{"compound": "cesium zinc antimonide (CsZn2Sb2)", "space_group": "I4/mmm, No. 139", "method": "DFT (r2SCAN)", "total magnetic moment per atom [μB per atom]": 0.00}
{"compound": "Mo2K3O7Br", "space_group": "P63/mmc, No. 194", "method": "hybrid DFT (HSE06)", "calculated minimum direct band gap [eV]": 4.77}
{"compound": "sodium scandium arsenide (Na4ScAs)", "space_group": "P4/nmm, No. 129", "system": "(110) facet", "method": "DFT (r2SCAN)", "E_vac − EF [eV]": 2.92}
{"compound": "neodymium copper zinc germanide (Nd2Cu3Zn3Ge3)", "space_group": "P-62m, No. 189", "method": "DFT (r2SCAN)", "modulus of rigidity (G) [GPa]": 46, "Young's modulus [GPa]": 117}
{"compound": "BaLaThTe3", "space_group": "P3m1", "system": "wavelength: 633, thickness: 10", "method": "DFT (r2SCAN)", "CIELAB a* − b*": -11}
{"compound": "bismuth titanium fluoride (BiTiF7)", "space_group": "P21, No. 4", "method": "r²SCAN, of the electrons alone, at long wavelengths", "linear birefringence": 0.019, "RI": 1.682}
{"compound": "LuCu2ScS4", "space_group": "P3m1", "system": "temperature: 300", "method": "DFT (r2SCAN)", "κph ∥ c (300 K, BTE, r2SCAN) [W/(m·K)]": 2.87}
{"compound": "V3O7", "space_group": "I4/mmm", "method": "DFT (r2SCAN)", "bulk modulus [GPa]": 172}
{"compound": "holmium beryllium aluminum boride (Ho2BeAl2B7)", "space_group": "Amm2, No. 38", "method": "DFT (r2SCAN)", "r2SCAN resistivity of a square wire of width 8 nm at room temperature [uOhm cm]": 13.8}
{"compound": "CaTa2O6", "space_group": "P42/mnm", "system": "temperature: 300, grain: 20", "method": "Boltzmann equation in r²SCAN", "κl,avg (300 K, phonon BTE, r2SCAN) [W/(m·K)]": 5.96, "mean relative phonon linewidth at room temperature (BTE, r2SCAN) [%]": 3.40, "coherence fraction κC/(κP + κC) at room temperature from r2SCAN BTE calculations [%]": 10.39, "direction-averaged κL (r2SCAN, 300 K, 20 nm grains) [W/(m·K)]": 3.3}
{"compound": "lithium scandium oxide (LiSc2O3)", "space_group": "Cmmm, No. 65", "method": "DFT (r2SCAN)", "modulus of rigidity (G) [GPa]": 119, "Young's modulus [GPa]": 292}
{"compound": "LiMg2In3", "space_group": "P4/mmm", "method": "DFT-PBEsol", "modulus of rigidity (G) [GPa]": 16, "Young's modulus [GPa]": 42}
{"compound": "stannite ZnAg2SiSe4", "method": "hybrid DFT (HSE06)", "highest Γ-point phonon frequency without LO–TO splitting (HSE06) [cm-1]": 421, "integrated molar absorption coefficient of the strongest IR line at the HSE06 level [km/mol per formula unit]": 738, "volume-normalised total infrared band strength at the HSE06 level [km/mol per Å³]": 8.21, "relative contribution of the most intense peak to the total infrared intensity at the HSE06 level [%]": 46, "frequency ω of the mode with the highest IR intensity at the HSE06 level [cm-1]": 389}
{"compound": "Cu9Al3Ge", "space_group": "P-42m", "method": "DFT (r2SCAN)", "crystal density [g/cm3]": 7.45, "energy above the convex hull of competing phases [meV atom⁻¹]": 37, "cohesive energy [eV per atom]": 3.97, "density of states at the Fermi level [per eV per atom]": 0.20}
{"compound": "In3Bi2Sb4S12Cl3", "space_group": "C2/m, No. 12", "method": "r²SCAN+rVV10", "ΔEf [eV per atom]": -0.63}
{"compound": "cesium gallium antimonide (Cs2GaSb2)", "space_group": "Pnma, No. 62", "method": "r²SCAN+rVV10", "V/N [Å3/atom]": 41.8, "experimental value": "volume 42.14 Å³/atom (diffraction)"}
{"compound": "MoTiCsAsO8", "space_group": "P3, No. 143", "system": "temperature: 300", "method": "Boltzmann equation in PET-MAD, on a structure that the potential relaxed and DFT didn't", "MLIP-BTE ⟨κ_lat⟩ at room temperature [W/(m·K)]": 1.00, "κph at room temperature along the most thermally conductive direction, from the BTE using a machine learning potential (MLP) [W/(m·K)]": 1.25, "lowest directional lattice thermal conductivity at room temperature from the Boltzmann transport equation with a machine-learning interatomic potential [W/(m·K)]": 0.50, "lattice thermal conductivity anisotropy ratio κ_max/κ_min at room temperature (BTE, machine-learned potential)": 2.49, "directionally averaged lattice thermal conductivity κL of the isotopically pure crystal at room temperature from the phonon BTE with an ML potential [W/(m·K)]": 1.01, "average phonon linewidth-to-frequency ratio at room temperature from the Boltzmann transport equation with a machine-learned interatomic potential [%]": 6.25}
{"compound": "AlIn7Li4Ge4Sb4", "space_group": "P3m1, No. 156", "method": "r²SCAN+rVV10", "total magnetic moment per atom [μB per atom]": 0.00}
{"compound": "In2SeS2", "space_group": "P-3m1", "method": "TASK", "calculated Eg,dir^TASK − Eg,fund^TASK [eV]": 0.49}
{"compound": "Li4Fe2Cr3V3O16", "space_group": "Cm", "method": "r²SCAN+U", "crystal density [g/cm3]": 4.23, "energy above the convex hull of competing phases [meV atom⁻¹]": 63}
{"compound": "Tl2Si2O7", "space_group": "C2/m, No. 12", "system": "wavelength: 248, thickness: 2000, diameter: 80, bias: 5, gap: HSE06, bands: semilocal", "method": "HSE06, with r²SCAN's spin-orbit correction", "calculated photodiode Eg [eV]": 2.60}
{"compound": "ScSbTe3", "space_group": "R3m, No. 160", "method": "DFT (r2SCAN)", "calculated bandgap [eV]": 0.92}
{"compound": "bismuth copper oxide (BiCu7O12)", "space_group": "Im-3, No. 204", "method": "r²SCAN+U", "V/N [Å3/atom]": 9.7}
{"compound": "scandium zirconium phosphide (Sc4ZrP5)", "space_group": "Immm, No. 71", "method": "isotropic Eliashberg theory in r²SCAN", "isotropic Eliashberg Tc [K]": 0.0}
{"compound": "Co3Ge4Si3", "space_group": "Im-3m", "method": "HSE06 with spin-orbit coupling", "Weyl node separation (nodes closest to EF, HSE06) [Å⁻¹]": 0.00, "log₁₀ of the HSE06 free-electron density n (cm⁻³) at room temperature": 19.1}
{"compound": "scandium monoselenide", "space_group": "P63/mmc, No. 194", "system": "spin-orbit: if heavy", "method": "linear response in r²SCAN", "dimensionless e-ph coupling constant": 0.34}
{"compound": "monoclinic gallium(III) sulfide", "system": "bands: hse06, direction: fastest, kelvin: 600, field: 100, length: 50", "method": "ensemble Monte Carlo (on r²SCAN's valleys corrected by HSE06)", "electron peak velocity v_peak at 600 K [10⁷ cm/s]": 0.79, "field required for 90% of maximum electron velocity at 600 K [kV/cm]": 69, "field strength at which the electron velocity peaks at 600 K [kV/cm]": 96, "electron drift velocity reduction from E_peak to 2E_peak (T = 600 K) [%]": 30, "electron drift velocity vd (E = 100 kV/cm, T = 600 K) [10⁷ cm/s]": 0.79, "average carrier energy for electrons at 600 K under a 100 kV/cm applied field [eV]": 0.241}
{"compound": "V3Mg3BaTlO12", "space_group": "Imma, No. 74", "method": "an optimally tuned hybrid with spin-orbit coupling", "calculated bandgap [eV]": 4.30}
{"compound": "NbTi3B3O13", "space_group": "R3, No. 146", "method": "DFT (r2SCAN)", "maximum thickness-extensional electromechanical coupling k_t² [%]": 1.7, "maximum longitudinal piezoelectric coefficient d33 [pC/N]": 3.0, "maximum longitudinal piezoelectric stress coefficient [C/m2]": 0.92, "maximum effective transverse piezoelectric coefficient e31,f [C/m2]": 0.67, "maximum piezoelectric voltage constant g33 [mV m/N]": 20.8, "max. harvester FoM e31,f²/ε [GPa]": 2.5}
{"compound": "Hg4Se3S", "space_group": "Pmn21", "method": "r²SCAN+rVV10", "ΔEf [eV per atom]": -0.22}
{"compound": "aluminum germanide (Al6Ge5)", "space_group": "R-3c, No. 167", "method": "hybrid DFT (HSE06)", "calculated bandgap [eV]": 0.83}
{"compound": "gadolinium copper titanium oxide (Gd2CuTiO6)", "space_group": "Pmc21, No. 26", "method": "HSE06, on the structure from r²SCAN+U", "optical dielectric constant": 4.19}